DFT results

Compound  Space group  Case  measured  Theory  Remark  Result
Ca₂Nb₂O₇  #12  biaxially strained by +2% in the (001) plane  -  r2SCAN meta-GGA  -  hole mass (harmonic mean over directions) 2.276 m_e; energy relative to the unstrained cell 4.324 meV/atom; mean in-plane stress, positive in tension 2.213 GPa
cuprite (Cu₂O)  -  +2.25% [110]/[001] shear strain  unstrained Cu2O (cuprite, Pn-3m): electron mass 0.99 m_e (polaron mass, before polaron correction)  PBEsol+D3  -  mean electron effective mass 0.91 electron masses
Br₂INbO  #5  -  -  r2SCAN+D3(BJ)  -  calculated band gap 1.41 eV
Mn₃Ni₂PdPt₂  #47  -  -  DFT (PBEsol)  -  net magnetic moment 1.58 μB per atom
As₃CdCsO₆  #146  -  -  MACE-MPA-0 (machine-learned potential)  -  formation energy -1.41 eV per atom
Gd₂O₇Si₂  #12  -  -  HSE06 hybrid DFT  -  mean electron effective mass 0.53 electron masses
HfO₈Zr₃  #25  +4.5% [100]/[010] shear strain  -  DFT (PBEsol)  doubtful  hole mass (harmonic mean over directions) 1.104 m_e
Ga₂O₆PtSn  #146  -  -  r2SCAN meta-GGA  -  formation energy -1.33 eV per atom
Au5Al3  Cmmm  -  -  r2SCAN+rVV10  doubtful: it includes the strain energy of another functional's geometry  formation energy -0.24 eV per atom
Pd₃Sn  #194  in the unit cell of Ag₃Sn  -  revTPSS  -  density of states within about 0.2 eV of the Fermi level 0.402 states/eV per atom
CMoNTi  #160  -  -  r2SCAN meta-GGA  -  density of states within about 0.2 eV of the Fermi level 0.368 states/eV per atom; mean Fermi velocity 5.448 10⁵ m/s
Ga₂SZr₄  #12  -  -  r2SCAN meta-GGA  -  formation energy -0.96 eV per atom
Al5Te6  C2/m  -  -  HSE12s  -  density of states within about 0.4 eV of the Fermi level 0.249 states/eV per atom
CoHfIrSc  #216  biaxially strained by -2% in the (110) plane  -  DFT (PBEsol)  -  density of states within about 0.2 eV of the Fermi level 0.653 states/eV per atom; mean Fermi velocity 3.675 10⁵ m/s; spin polarisation near the Fermi level -2.83 %; largest spin moment on one atom 0.765 μB; magnetocrystalline anisotropy (positive for an easy axis) -0.021 meV/atom; magnetocrystalline anisotropy per volume (positive for an easy axis) -0.217 MJ/m³
Sc₂Se₃  #70  -  -  DFT (PBEsol)  -  volume 23.2 Å³ per atom
kyanite (Al₂O₅Si)  -  biaxially strained by -2.4% in the (100) plane  -  DFT (PBEsol)  -  hole mass (harmonic mean over directions) 2.113 m_e; energy relative to the unstrained cell 14.58 meV/atom; mean in-plane stress, positive in tension -10.43 GPa
C₄MoV₃  #123  -  -  r2SCAN+rVV10  -  calculated band gap 0.00 eV
KScTe₂  #194  -  -  DFT-LDA  -  volume 30.2 Å³ per atom
HLi₂PS₄  #1  uniaxial strain ∥ [100]: -2%  -  HSE06 hybrid DFT  -  calculated smallest direct gap 3.764 eV; energy relative to the unstrained cell 0.586 meV/atom; uniaxial stress, positive in tension -0.443 GPa
Ga₄SSeTe₂  #6  -  -  HSE06+D3  -  calculated smallest direct gap 1.200 eV
C₂H₆Cd  #14  under an applied pressure of 0.5 GPa  -  HSE06+D3  -  longest distance from Cd to its first shell of neighbours 2.133 Å; change in volume -5.631 %
Ba2Au6MgTl5  Pm  -  -  r2SCAN meta-GGA  -  formation energy -0.42 eV per atom
TaCo2Al5  I4/mmm  at 1.5 GPa  -  r2SCAN meta-GGA  -  change in volume -0.907 %
rhombohedral perovskite AlLaO₃  -  +3% [0001]/[112̄0] shear strain  unstrained AlLaO3 (R-3c): refractive index 2 (at 1240 nm, spectroscopic ellipsometry)  HSE06 hybrid DFT  -  onset of strong absorption (10 per μm) 6.221 eV; reflectance at 589 nm 11.65 %; refractive index at 589 nm 2.037; extinction coefficient at 589 nm 0.000; refractive index at 193 nm 2.746; extinction coefficient at 193 nm 0.290
C₄HfW₂Zr  #12  -  -  SevenNet-0 (machine-learned potential)  without LO-TO splitting  highest zone-center phonon frequency 612 cm⁻¹
NiAs-type BaO  P63/mmc  -3% biaxial strain in the (10-10) plane  unstrained BaO (NaCl structure, Fm-3m): band gap 3.98 eV (2 K, direct, at X)  DD-PBE0  -  calculated band gap 4.17 eV
CeN  #225  -  -  DFT (PBEsol)  -  density of states within about 0.2 eV of the Fermi level 1.216 states/eV per atom; mean Fermi velocity 2.365 10⁵ m/s
tetragonal GeS2  I-42d  -  GeS2 (amorphous): shear modulus 6.06 GPa (glass, listed for glass transition range), Young's modulus 20 GPa  PET-MAD-S 1.6 (machine-learned potential)  -  shear modulus (Hill average) 16.71 GPa; Young's modulus (Hill average) 41.03 GPa; elastic constant C11 45.45 GPa; elastic constant C12 2.36 GPa; elastic constant C13 24.16 GPa; elastic constant C33 44.36 GPa
KAlSe2  I4/mcm  -1.2% biaxial strain in the (001) plane  -  revTPSS  doubtful  hole mass (harmonic mean over directions) 0.788 m_e
H₈SrY₂  #123  -  -  SevenNet-l3i5 (machine-learned potential)  -  lowest optical phonon at the zone centre (negative if imaginary) 94.68 cm⁻¹
CoTa₇  #200  biaxially strained by -0.75% in the (001) plane  -  DFT (PBEsol)  -  density of states within about 0.2 eV of the Fermi level 0.993 states/eV per atom; energy relative to the unstrained cell 2.327 meV/atom; mean in-plane stress, positive in tension -2.908 GPa
Co₅Fe₇NiPd  #99  -  -  N12  doubtful: it includes the strain energy of another functional's geometry  formation energy 0.02 eV per atom